## albite NaAlSi₃O₈
DFT (r2SCAN) results
G: 36.8 GPa
modulus of elasticity: 92.0 GPa
Poisson's ratio σ: 0.25
density ρ: 2.63 g/cc
bulk modulus: 57.4 GPa
universal anisotropy index (5G_V/GR + KV/KR − 6): 1.5
expt.: shear modulus = 36 GPa (Hill average of elastic constants from surface acoustic waves), Young's modulus = 71.3 GPa (Na-feldspar), Poisson's ratio = 0.272 (Na-feldspar), density = 2.62 g/cm³ (high-temperature albite), bulk modulus = 58 GPa (albite, static compression)

## Ti3MnCo4 [R-3m]
DFT (r2SCAN) results
ρλ along the worst axis: 20.1 ×10⁻¹⁶ Ω m²
spin polarization of the current: 54 %

## K₂U₃SnS₈ [R3m, no. 160]
r²SCAN+rVV10 results
distance to the convex hull: 89 meV per atom
atomization energy per atom: 4.93 eV per atom
density ρ: 4.49 g/cc
energy of formation including the spin-orbit interaction: -1.506 eV per atom

## Rb₂CdGeCl₆ [Fm3̄m, no. 225]
r²SCAN+rVV10 shifted to the HSE06 gap results
zero-frequency electronic refractive index: 1.93
high-frequency dielectric constant: 3.73
real part of the complex refractive index at 589 nm: 2.02
Abbe number (νd): 12
direct-transition absorption onset at α = 1 × 10⁴ cm⁻¹: 3.52 eV
calculated absorption onset relative to the band gap: 0.91 eV

## Zr3GaAl3 [C2/m]
DFT (r2SCAN) results
ρλ along the worst axis: 29.0 ×10⁻¹⁶ Ω m²

## Ca2Zn4InAl3 [P-4m2]
DFT (r2SCAN) results
dNN(Zn–Al): 2.48 Å
dNN(Zn–In): 2.69 Å
dNN(Ca–Al): 3.25 Å

## SrY₂S₃ [Immm, no. 71]
DFT (r2SCAN) results
color coordinate L*: 73
redness (a*): 12
CIE 1976 b* coordinate: 74
C*: 75

## Mg₃Ir₄Si [I4/mmm, no. 139]
DFT (r2SCAN) results
remark: metallic, and in good metals electrons carry most of the heat
B/G: 1.80
longitudinal wave velocity: 5.07 km/s
shear sound velocity: 2.86 km/s
average sound velocity: 3.18 km/s
Debye temp.: 393 K
minimum lattice thermal conductivity: 1.0 W/m·K